DFT results

When rhombohedral CaLa2SnO6 (space group R3, No. 146) is calculated with EV93, the mean electron mass is 1.22 m_e.
When BeZn3TeS3 (space group R3m) is calculated with PBEsol, the energy of formation is -0.70 eV/atom.
We ran PBEsol on tetragonal Mn2FeAl3 (space group P4/mmm, No. 123) (sheared by +4.5% between the [001] and [110] axes) (remark: without LO-TO splitting) and found that its top optical phonon is 384 cm-1.
We ran r2SCAN+rVV10 on hexagonal YNb2B6 (space group P6/mmm, No. 191) and found that its volume is 10.0 Å³/atom.
When monoclinic MgPb2SnTeS3 (space group Pm, No. 6) is calculated with PET-OMat-S (machine-learned potential), the shear modulus (Hill average) is 18.21 GPa, the Young's modulus (Hill average) is 46.68 GPa, the highest zone-centre vibration of the computed cell is 260.4 cm⁻¹, the energy of mixing from MgPb2SnTe4 and MgPb2SnS4 in the P2/m structure is 12.63 meV/atom, the Poisson's ratio (Hill average) is 0.282 and the longitudinal speed of sound in a polycrystal is 3.164 km/s.
When tetragonal LaAgOS (space group P4/nmm, No. 129) is calculated with r2SCAN, the bulk modulus is 80 GPa.
We ran PBEsol on monoclinic LaScInN3 (space group P2/m, No. 10) and found that its energy of formation is -0.93 eV/atom.
When rhombohedral CaNi2Si (space group R-3m, No. 166) is calculated with PBEsol, the energy of formation is -0.56 eV/atom.
When tetragonal Mg3Y2Mn (space group P4/mmm, No. 123) is calculated with optB88-vdW, the density of states within about 0.2 eV of the Fermi level is 0.973 states/eV per atom, the spin polarisation near the Fermi level is -8.10 % and the largest spin moment on one atom is 3.527 μB.
When monoclinic GaAl2InAs2PSb (space group Pm, No. 6) is calculated with BEEF-vdW, the highest zone-centre vibration of the computed cell is 390.3 cm⁻¹ and the energy of mixing from GaAl3As2PSb and GaIn3As2PSb in the Pm structure is 3.334 meV/atom.
We ran HSE06 on rock-salt HgSe and found that its density of states within about 0.4 eV of the Fermi level is 0.411 states/eV per atom and its highest zone-centre vibration of the computed cell is 153.9 cm⁻¹.
We ran HSE06 on monoclinic Ag6Si (space group C2/m, No. 12) and found that its volume is 17.2 Å³/atom.
We ran r2SCAN on Sr3CaBr8 (space group I4/mmm) (remark: doubtful) and found that its hole mass (harmonic mean over directions) is 0.831 m_e.
When tetragonal CoSn2 (space group I4/mcm, No. 140) (-3% uniaxial deformation along [110]) is calculated with LDA, the volume is 17.1 Å³/atom. Experimentally, unstrained CoSn2 (I4/mcm) has a volume of 18.42 Å³/atom (diffraction).
When Ga2AlAs3 (space group P3m1) (+3.6% biaxial strain in the (0001) plane, other dimensions held) is calculated with HSE06, the mean distance to the nearest neighbour is 2.498 Å, the shortest distance from Al to its first shell of neighbours is 2.497 Å and the longest distance from Al to its first shell of neighbours is 2.523 Å.
When cubic CaIn3 (space group Fm-3m, No. 225) is calculated with PET-OMAD-S (machine-learned potential), the energy of formation is -0.25 eV/atom.
When orthorhombic Cs2Pb2I5Br (space group Amm2, No. 38) is calculated with r2SCAN+SOC, the volume is 47.6 Å³/atom.
We ran PBEsol on Cu3Zn (space group Pmm2) and found that its energy of formation is -0.06 eV/atom. Experimentally, Cu3Zn (phase not stated) has a formation enthalpy of -30.1 kJ/mol (298 K).
We ran HSEsol on monoclinic PdAuZn (space group Cm, No. 8) (-2.25% (001) biaxial strain) and found that its volume is 14.6 Å³/atom.
When tetragonal ordered GaP0.2As0.8 (space group I-4m2, No. 119) is calculated with DD-RSH-CAM, the theoretical band gap is 1.58 eV. As measured, GaP0.2As0.8 (alloy, F-43m) has a band gap of 1.62 eV (300 K).
We ran mBEEF on tetragonal Fe2CrCSn (space group P4/mmm, No. 123) and found that its volume is 12.2 Å³/atom.
When RhCu (space group I41/amd) is calculated with SevenNet-l3i5 (machine-learned potential), the lowest optical phonon at the zone centre (negative if imaginary) is 97.88 cm⁻¹.
We ran HSE06 on trigonal IrRh5Ni3 (space group P31m, No. 157) and found that its volume is 13.2 Å³/atom.
When orthorhombic BaSr2S3 (space group Immm, No. 71) is calculated with r2SCAN, the energy of formation is -2.25 eV/atom.
When trigonal BaGaPO (space group P3m1, No. 156) is calculated with PBEsol, the elastic Debye temperature is 301.3 K.
We ran r2SCAN on monoclinic Zr3TiN4O2 (space group Cm, No. 8) (remark: doubtful) and found that its mean electron mass is 1.07 m_e.
When orthorhombic RuCuAl2 (space group Cmmm, No. 65) is calculated with MACE-MPA-0 (machine-learned potential), the lowest optical phonon at the zone centre (negative if imaginary) is 126.1 cm⁻¹.
When rocksaline MgMoN2 is calculated with r2SCAN, the elastic constant C33 is 557.8 GPa, the elastic constant C44 is 183.8 GPa, the Poisson's ratio (Hill average) is 0.195, the longitudinal speed of sound in a polycrystal is 9.184 km/s, the transverse speed of sound in a polycrystal is 5.652 km/s and the elastic Debye temperature is 872.1 K.
We ran r2SCAN on orthorhombic W3Ge2Si4 (space group C222, No. 21) and found that its density is 10.74 g/cm³, its mean distance to the nearest neighbour is 2.566 Å, its lattice constant a is 4.664 Å, its lattice constant b is 8.045 Å, its lattice constant c is 6.670 Å and its mean distance from the W site to its 10 nearest neighbours is 2.653 Å.
When hexagonal MnGeN2 (space group P63/mmc, No. 194) is calculated with r2SCAN, the transverse speed of sound in a polycrystal is 4.494 km/s and the elastic Debye temperature is 673.1 K.
We ran PBEsol on monoclinic Sc2In2AlN5 (space group C2/m, No. 12) and found that its volume is 11.2 Å³/atom.
We ran HISS on tetragonal LaHfCu2 (space group P4/mmm, No. 123) (using the LaHfRh2 cell parameters) and found that its lowest optical phonon at the zone centre (negative if imaginary) is 70.08 cm⁻¹.